First-principles data

scandium monocarbide (P6̄2m, hexagonal) was studied in r2SCAN meta-GGA, where its volume equals 12 Å³ per atom.
Co₂Ga₂GeO₈ (C2/m, monoclinic) was studied in r2SCAN+U, where its volume equals 10 Å³ per atom.
Hf₆C₃N₄ (R3, rhombohedral) was studied in r2SCAN meta-GGA, where its volume equals 13 Å³ per atom.
Within r2SCAN meta-GGA, Mg2AuGa8 (P4/mmm) is found to have a volume of 18 Å³ per atom.
Within r2SCAN meta-GGA, ScZrPd₆ (P4/mmm, tetragonal) is found to have a volume of 16 Å³ per atom.
Within r2SCAN+rVV10, Ag₃TaSe₄ (P4̄3m, cubic) is found to have a volume of 29 Å³ per atom.
2H-molybdenum diselenide (P6₃/mmc, hexagonal) was studied in r2SCAN+D4, where its volume equals 21 Å³ per atom.
CuTeSeI (P2₁/c, monoclinic) was studied in r2SCAN+rVV10, where its volume equals 29 Å³ per atom.
B2 AgCd was studied in r2SCAN+rVV10, where its volume equals 18 Å³ per atom. As measured, it has a volume of 18.46 Å³/atom (diffraction).
Within r2SCAN meta-GGA, YIn2 (I41/amd) is found to have a volume of 25 Å³ per atom.
Ag2Te17 (C2) was studied in r2SCAN+rVV10, where its volume equals 33 Å³ per atom.
ScTiNbB₆ (P6₃/mmc, hexagonal) was studied in r2SCAN meta-GGA, where its volume equals 9 Å³ per atom.
SrAl₂Te₄ (I422, tetragonal) was studied in r2SCAN+rVV10, where its volume equals 33 Å³ per atom.
W2RhPt3 (Pmn21) was studied in r2SCAN meta-GGA, where its volume equals 15 Å³ per atom.
MgZn₃S₄ (I4̄2m, tetragonal) was studied in r2SCAN+rVV10, where its volume equals 20 Å³ per atom.
ZnSi₂O₅ (Cccm, orthorhombic) (NSP calculation) was studied in r2SCAN+U, where its volume equals 14 Å³ per atom.
Within r2SCAN+rVV10, C20H56Br (C2) is found to have a volume of 10 Å³ per atom.
TiSeS (F4̄3m, cubic) was studied in r2SCAN+rVV10, where its volume equals 21 Å³ per atom.
Ca₄Nd₂Pb₂CO (P4/mmm, tetragonal) was studied in revTPSS, where its volume equals 25 Å³ per atom.
Ga₃PTe₃ (Cc, monoclinic) was studied in r2SCAN meta-GGA, where its volume equals 28 Å³ per atom.
Within DFT (PBEsol), SrNd₃Te₄ (Pm3̄m, cubic) is found to have a volume of 32 Å³ per atom.
Within r2SCAN meta-GGA, NaBa₂Ge₂ (P4/mbm, tetragonal) is found to have a volume of 35 Å³ per atom.
Within r2SCAN meta-GGA, ScGaTeO₆ (P4₂nm, tetragonal) is found to have a volume of 11 Å³ per atom.
Within r2SCAN meta-GGA, WRu₃ (P6̄m2, hexagonal) is found to have a volume of 14 Å³ per atom.